First-principles data

1. CeOTe in F$\bar{4}$3m, no. 216: DFT (LDA) ΔH$_{f}$ -1.28 eV per atom
2. MoSe$_{2}$Te$_{2}$Ti in P$\bar{6}$m2, no. 187: rev-vdW-DF2 ΔH$_{f}$ -0.57 eV per atom
3. zinc blende SZn in F$\bar{4}$3m, no. 216: DFT-PBEsol mass density 4.205 g/cm3, mean nearest-neighbor separation 2.321 Å, length of lattice vector a 5.359 Å, average distance from the Zn site to its 4 nearest neighbors 2.321 Å [experiment: density = 4.09 g/cm³ (α, cubic, 293 K), a = 5.43 Å (zinc blende)]
4. rhombohedral Sb, -1.2% uniaxial strain along [0001]: SCAN E$_{strained}$ − E$_{unstrained}$ 0.699 meV/atom, axial stress under uniaxial loading (tensile positive) -0.567 GPa
5. BiIn$_{3}$O$_{6}$ in R3, no. 146, +1% uniaxial strain along [11-20]: DFT-PBE computed band-gap energy 1.72 eV
6. AgAs$_{2}$CuS$_{2}$ in Pmn2$_{1}$, no. 31, -1.5% uniaxial strain along [100]: PBE+D3(BJ) DOS within ~0.4 eV of E$_{F}$ 0.076 states/eV per atom
7. F$_{4}$GeMg in Pmn2$_{1}$, no. 31: HSE06@PBE computed band-gap energy 5.53 eV
8. AgCu2Sn in Fm-3m: LDA (VWN) DOS within ~0.2 eV of E$_{F}$ 0.227 states/eV per atom, ⟨v$_{F}$⟩ 11.53 10⁵ m/s
9. Al$_{2}$B$_{2}$BaO$_{7}$ in R32, no. 155, -3% biaxial strain in the (0001) plane: DFT-PBEsol lowest zone-centre optic mode frequency (negative when imaginary) -33.49 cm⁻¹, ε$_{∞}$ (isotropic average) 2.553, isotropically averaged refractive index n(λ → ∞) 1.598, optical birefringence (extraordinary minus ordinary) -0.058 [experiment: unstrained Al2B2BaO7 (R32): electronic permittivity = 2.46 (in the basal plane, square of the refractive index at the longest measured wavelength)]
10. O$_{5}$TiW in C2, no. 5: DFT-r2SCAN (remark: doubtful) CBM effective mass 2.13 m_0
11. HfO$_{8}$Ru$_{2}$V in P$\bar{4}$m2, no. 115: DFT-PBEsol DOS within ~0.4 eV of E$_{F}$ 0.703 states/eV per atom
12. SiSn in R3m: DFT (LDA) (remark: doubtful: it includes the strain energy of another functional's geometry) ΔH$_{f}$ 0.15 eV per atom
13. Hf$_{2}$N$_{5}$Ti$_{2}$Zr in Imm2, no. 44, +0.8% biaxial strain in the (100) plane: DFT-r2SCAN DOS within ~0.2 eV of E$_{F}$ 0.388 states/eV per atom, E$_{strained}$ − E$_{unstrained}$ 2.369 meV/atom, average of the two in-plane principal stresses (tension taken as positive) 4.499 GPa
14. FeMnSe$_{2}$ in P$\bar{4}$m2, no. 115: DFT-r2SCAN total magnetic moment per atom 1.00 μB/atom
15. ScFe6Ga6 in Immm: DFT-PBE length of lattice vector a 4.988 Å, lattice constant b 8.428 Å, length of lattice vector c 8.594 Å [experiment: a = 5.009, b = 8.431, c = 8.613 Å (diffraction, on the paper's own axes)]
16. Al$_{3}$AsIn$_{3}$P$_{5}$ in Pmm2, no. 25: GFN1-xTB (tight binding) (remark: without LO-TO splitting) highest-frequency Γ mode without LO–TO splitting 398 cm⁻¹
17. O$_{6}$Pb$_{2}$RuTi in Pmm2, no. 25, on the lattice of Ba2TiRuO6: revTPSS DOS within ~0.2 eV of E$_{F}$ 0.304 states/eV per atom
18. anti-Ruddlesden–Popper As$_{2}$Ca$_{4}$O in I4/mmm, no. 139, +2% uniaxial strain along [001], other dimensions held: MACE-MPA-0 (machine-learned potential) E$_{strained}$ − E$_{unstrained}$ 2.742 meV/atom, axial stress under uniaxial loading (tensile positive) 1.842 GPa
19. BaO$_{3}$Ti in Pm$\bar{3}$m, no. 221, on the lattice of PbTiO3: PBE0 computed smallest valence-to-conduction band gap at the same k-point 4.090 eV [experiment: unstrained BaO3Ti (Pm-3m): band gap = 3.41 eV (thermal gap from high-temperature equilibrium conductivity (above 600 C), conductivity minimum vs PO2)]
20. epsilon-InSe in P-6m2: PBE+D3(BJ) computed smallest valence-to-conduction band gap at the same k-point 0.278 eV [experiment: band gap = 1.31 eV (4 K, near-band-edge photoluminescence peak)]
21. Mo$_{3}$S$_{8}$Zr in P$\bar{6}$m2, no. 187: GFN1-xTB (tight binding) (remark: doubtful: it relaxed to a cell whose proportions differ from the given one's by over 8%) bulk modulus 54 GPa
22. fluorite-type O$_{2}$Sn in Fm$\bar{3}$m, no. 225: MACE-MPA-0 (machine-learned potential) cell volume per atom 11.0 Å^3/atom [experiment: O2Sn (P42/mnm): volume = 11.91 Å³/atom (diffraction)]
23. O$_{2}$Si in C2/c, no. 15, +0.8% uniaxial strain along [001]: HSE06@PBE computed band-gap energy 7.46 eV [experiment: unstrained O2Si (quartz, P3121): band gap = 9.0 eV (approximate)]
24. Ba2BiNbO6 in P4/mmm: DFT-PBE DOS within ~0.2 eV of E$_{F}$ 0.134 states/eV per atom
25. CoFeNi in P3m1, no. 156, +1.5% uniaxial strain along [0001]: MEAM (force field) cell volume per atom 11.4 Å^3/atom
26. Al$_{5}$CoMoTi in P4/mmm, no. 123, +1% uniaxial strain along [100]: DFT (LDA) DOS within ~0.2 eV of E$_{F}$ 0.725 states/eV per atom, E$_{strained}$ − E$_{unstrained}$ 0.231 meV/atom, axial stress under uniaxial loading (tensile positive) 0.605 GPa
27. LiNbO2 in P63/mmc, at 1.5 GPa: DFT (LDA) computed smallest valence-to-conduction band gap at the same k-point 1.676 eV
28. ScTaC2 in R-3m: DFT-r2SCAN ΔH$_{f}$ -0.89 eV per atom
29. W2V2SeTe7 in Pm: rev-vdW-DF2 computed band-gap energy 0.00 eV
30. A15 GaV$_{3}$, +1.5% uniaxial strain along [001]: DFT-PBE DOS within ~0.2 eV of E$_{F}$ 1.874 states/eV per atom, E$_{strained}$ − E$_{unstrained}$ 1.505 meV/atom, axial stress under uniaxial loading (tensile positive) 1.783 GPa
31. AuCGeV in R3m, no. 160: DFT-PBEsol ΔH$_{f}$ 0.89 eV per atom
32. fluorite-type Al$_{2}$Au: LDA (VWN) computed band-gap energy 0.00 eV [experiment: band gap = 0 eV (a metal, no gap)]